* B19 AuTi martensite, (001)-plane biaxial strain: +1.5%: r2SCAN+rVV10 V/N 16.9 Å^3/atom; vs measured: unstrained AuTi (Pm-3m): volume 17.23 Å³/atom (diffraction)
* AsLaRh in I41md, (001)-plane biaxial strain: -2.25%: DFT (r2SCAN) V/N 21.6 Å^3/atom; vs measured: unstrained AsLaRh (I41md): volume 21.84 Å³/atom (diffraction)